Simulation summary

orthorhombic AcMoO3 in Pnma
functional: r²SCAN+U
bulk modulus: 167 GPa

Y4CoSc3W4O24 in P1
functional: r²SCAN+rVV10
bulk modulus: 176 GPa

orthorhombic HgV2O6 (mercury(II) metavanadate) in Pbca
functional: r²SCAN+D4
bulk modulus: 106 GPa

rhombohedral SrSnN2 in R-3m
functional: r²SCAN
bulk modulus: 142 GPa

MgSc3N4 in Pm-3m
functional: r²SCAN
bulk modulus: 194 GPa

tetragonal MgHfTeO6 in P42nm
functional: r²SCAN
bulk modulus: 178 GPa

hexagonal MoRe3C2 in P-6m2
functional: r²SCAN
bulk modulus: 396 GPa

johannsenite (CaMnSi2O6)
functional: r²SCAN+U
bulk modulus: 107 GPa
lab value: bulk modulus = 97.3 GPa (single crystal, high-pressure single-crystal X-ray diffraction)